First-principles data

When ferroelectric lithium metatantalate [R3c] is calculated with GGA-PBEsol, the static permittivity is 40.5. As measured, LiTaO3 (R3c) has a static permittivity of 45 (single crystal).

We ran GGA-PBEsol on orthorhombic ordered Mg₀.₂₅Zn₀.₇₅O [Amm2] (-2.4% uniaxial strain along [010]) (remark: doubtful) and found that its static permittivity is 8.8.

We ran r²SCAN on rhombohedral LiCa₃MgB₃N₆ [R3̄m] (+3.6% biaxial strain in the (0001) plane, other dimensions held) and found that its static permittivity is 27.9.

We ran GGA-PBEsol on monoclinic ordered Mg₀.₅Cd₀.₂₅Zn₀.₂₅O [C2/m] and found that its static permittivity is 20.5.

When fluorite calcium difluoride (+1% biaxial strain in the (111) plane) is calculated with r²SCAN, the static permittivity is 7.5. In experiments on unstrained CaF2 (Fm-3m), the static permittivity is 6.76 (at 0.1 MHz).

When tetragonal ordered AlP₀.₅As₀.₅ [P4̄m2] (+1.5% shear strain between [001] and [110]) is calculated with GGA-PBE, the static permittivity is 11.0.

When trigonal CaZn₂P₂ [P3̄m1] (-2% biaxial strain in the (0001) plane) is calculated with GGA-PBEsol, the static permittivity is 18.6.

We ran LDA on rhombohedral magnesium metagermanate [R3̄] (on the lattice of MgSiO3) and found that its static permittivity is 8.4. In the lab, unstrained MgGeO3 (Pbca) shows a static permittivity of 6.8 (polycrystal, microwave dielectric measurement).

When Mg6WTeO12 [R-3] is calculated with GGA-PBEsol, the static permittivity is 15.0.

We ran GGA-PBEsol on monoclinic ordered Sc₀.₅In₀.₂₅Ga₀.₂₅N [P2/m] and found that its static permittivity is 64.7.

When ilmenite-type lithium metaniobate [R3̄] is calculated with GGA-PBEsol, the static permittivity is 21.7. As measured, LiNbO3 (R3c) has a static permittivity of 28 (single crystal, along polar axis).

We ran GGA-PBE on orthorhombic Sc₂GaN₃ [Immm] and found that its static permittivity is 111.2.

We ran GGA-PBEsol on Ga5AlP6 [C222] (-2.4% biaxial strain in the (001) plane) and found that its static permittivity is 12.1.

When tetragonal SrHfO3 [I4/mcm] is calculated with GGA-PBEsol, the static permittivity is 34.9. Experimentally, SrHfO3 (Pnma) has a static permittivity of 19 (approximate value).

We ran GGA-PBE on A-type yttrium sesquioxide [P3̄m1] and found that its static permittivity is 21.8. When Y2O3 (Ia-3) is measured, the static permittivity is 15 (gate dielectric).

When rhombohedral ordered WSe₀.₂₅S₁.₇₅ [R3m] (-1% biaxial strain in the (0001) plane) is calculated with PBE+D3(BJ), the static permittivity is 11.9.